Calculated properties

orthorhombic PtSi [Pnma], neutral Si-on-Pt antisite, 32-atom cell; GGA-PBE; density of states within about 0.4 eV of the Fermi level: 0.297 states/eV per atom
CaCu5-type LaNi5 [P6/mmm], Y substituting for La, 25% Y; GGA-PBE; density of states within about 0.4 eV of the Fermi level: 1.113 states/eV per atom; spin polarisation near the Fermi level: -33.11 %; net spin moment of the cell: 5.699 μB; largest spin moment on one atom: 0.361 μB
GeSi14C [P3m1], As substituting for Ge, 1 in 4; GFN1-xTB (tight binding); density of states within about 0.4 eV of the Fermi level: 0.136 states/eV per atom
ruthenium cobalt palladium silicide (RuCoPd₂Si₈) [P2/m, no. 10], neutral antisite cobalt on the palladium sublattice (site 1 of 2), 24-site supercell; PW91; density of states within about 0.4 eV of the Fermi level: 0.325 states/eV per atom
ordered MgAl₀.₅In₀.₅ [P2/m, no. 10]; GGA-PBEsol; density of states within about 0.4 eV of the Fermi level: 0.404 states/eV per atom; shear modulus (Hill average): 21.56 GPa; Young's modulus (Hill average): 56.53 GPa; energy of mixing from MgAl and MgIn in the R-3m structure: 23.46 meV/atom; Poisson's ratio (Hill average): 0.311; longitudinal speed of sound in a polycrystal: 4.583 km/s
MoWReS5Se, sheet; GGA-PBEsol (remark: doubtful); density of states within about 0.4 eV of the Fermi level: 0.452 states/eV per atom
platinum(IV) selenide, bismuth replacing platinum in a sheet, 14.3% Bi-doped; DFT-LDA (remark: doubtful); density of states within about 0.4 eV of the Fermi level: 0.145 states/eV per atom
Ge₃C [P6̄m2, no. 187], neutral carbon vacancy, 32-site supercell; GGA-PBE; density of states within about 0.4 eV of the Fermi level: 0.180 states/eV per atom
titanium iridium oxide (TiIrO₄) [Cmmm, no. 65]; r²SCAN; density of states within about 0.4 eV of the Fermi level: 0.339 states/eV per atom
L10 AuPd, lithium replacing palladium, 1/16 substitution; GGA-PBEsol (remark: doubtful); density of states within about 0.4 eV of the Fermi level: 0.642 states/eV per atom
ZrAlB4 [Pmmm], O substituting for B (site 1 of 2), 1 in 16; DFT-LDA; density of states within about 0.4 eV of the Fermi level: 0.200 states/eV per atom
HfZrH4 [Imma]; r²SCAN; density of states within about 0.4 eV of the Fermi level: 0.199 states/eV per atom
PdSe2 [Pa-3], Te substituting for Se, 1 in 16; GGA-PBE; density of states within about 0.4 eV of the Fermi level: 0.579 states/eV per atom
B2 IrAl [Pm-3m], neutral Ir vacancy, 32-atom cell; GGA-PBEsol (remark: doubtful); density of states within about 0.4 eV of the Fermi level: 0.208 states/eV per atom
tantalum(IV) carbide [I4/mmm, no. 139], at a (001) biaxial strain of -2%; GGA-PBE; density of states within about 0.4 eV of the Fermi level: 0.306 states/eV per atom
cobalt metal [Fm3̄m, no. 225]; GGA-PBEsol; density of states within about 0.4 eV of the Fermi level: 1.069 states/eV per atom; spin polarisation near the Fermi level: -68.12 %; largest spin moment on one atom: 1.688 μB [experiment: Co (cubic close-packed (fcc), nanocrystalline, Fm-3m): ordered moment = 1.8 μB (film, 21.6 nm, for Co, 300 K, SQUID magnetometry)]
Pt₆SiGe₂ [P6̄, no. 174]; BLYP; density of states within about 0.4 eV of the Fermi level: 0.217 states/eV per atom
Cu3Au-type Ni₃Pt; GGA-PBE; density of states within about 0.4 eV of the Fermi level: 1.507 states/eV per atom; spin polarisation near the Fermi level: -56.37 %; largest spin moment on one atom: 0.726 μB
NbB2 [Cmmm]; GGA-PBEsol; density of states within about 0.4 eV of the Fermi level: 0.322 states/eV per atom; Drude plasma energy (mean over directions): 8.509 eV; resistivity times mean free path, ρλ (mean over directions): 6.034 10⁻¹⁶ Ω m²
Hf2Ge [I4/mcm], neutral O interstitial, 24-atom cell; GGA-PBE; density of states within about 0.4 eV of the Fermi level: 0.417 states/eV per atom
KMo2AgC2 [P-6m2]; r²SCAN+rVV10; density of states within about 0.4 eV of the Fermi level: 0.617 states/eV per atom
ordered PbGe₀.₅Sn₀.₅ [R3m, no. 160], antimony replacing germanium, 14.3% Sb-doped; r²SCAN; density of states within about 0.4 eV of the Fermi level: 0.199 states/eV per atom
delta3-molybdenum mononitride; DFT-LDA; density of states within about 0.4 eV of the Fermi level: 0.387 states/eV per atom
moly disilicide [Fmmm, no. 69], at a (110) biaxial strain of +0.75%; AM05; density of states within about 0.4 eV of the Fermi level: 0.136 states/eV per atom
SrIr2 [Fd-3m], neutral N interstitial, 24-atom cell; LAK; density of states within about 0.4 eV of the Fermi level: 0.698 states/eV per atom
hafnium zirconium nitride (HfZr₂N₃) [I4/mmm, no. 139]; GGA-PBE; density of states within about 0.4 eV of the Fermi level: 0.325 states/eV per atom
TaTi3Si4 [Pmmm], As substituting for Si (site 1 of 2), 1 in 16; GGA-PBEsol; density of states within about 0.4 eV of the Fermi level: 0.593 states/eV per atom
Sc₃BIn [R3̄m, no. 166]; TPSS (remark: doubtful); density of states within about 0.4 eV of the Fermi level: 0.811 states/eV per atom
titanium chromium carbide (TiCrC₂) [R3̄m, no. 166]; r²SCAN; density of states within about 0.4 eV of the Fermi level: 0.526 states/eV per atom
Ag-Al compound AgAl₃ [Cmmm, no. 65], neutral antisite aluminum on the silver sublattice, 32-site supercell; revPBE+D3(BJ); density of states within about 0.4 eV of the Fermi level: 0.360 states/eV per atom
hcp gold [P6₃/mmc, no. 194], neutral boron interstitial, 36-site supercell; r²SCAN; density of states within about 0.4 eV of the Fermi level: 0.264 states/eV per atom
PtPdGe2 [Pmn21]; vdW-DF-cx; density of states within about 0.4 eV of the Fermi level: 0.281 states/eV per atom